{"compound": "LaLuY2O6", "space_group": "Cm", "method": "DFT (r2SCAN)", "volume [A^3/atom]": 14}
{"compound": "TaWS4", "space_group": "P-6m2, no. 187", "system": "substitutional Cr on the Ta site, site fraction 1/4", "method": "r²SCAN+rVV10", "DOS within ~0.4 eV of EF [states/eV per atom]": 0.318}
{"compound": "CdCr2Se4", "space_group": "I41/amd, no. 141", "method": "PBE0", "calculated largest eigenvalue gap in the neighborhood of the Fermi level [eV]": 1.866, "calculated E_LUMO − E_HOMO [eV]": 1.866, "maximum local spin moment [Bohr magnetons]": 3.233, "experimental value": "CdCr2Se4 (Fd-3m): band gap 1.3 eV (300 K)"}
{"compound": "FeCoNi2", "space_group": "Pmm2", "method": "DFT (r2SCAN)", "DOS within ~0.2 eV of EF [states/eV per atom]": 0.896, "mean carrier speed at the Fermi energy [10⁵ m/s]": 2.968, "electron spin polarization in an energy window around EF [%]": -68.33, "maximum local spin moment [Bohr magnetons]": 2.951}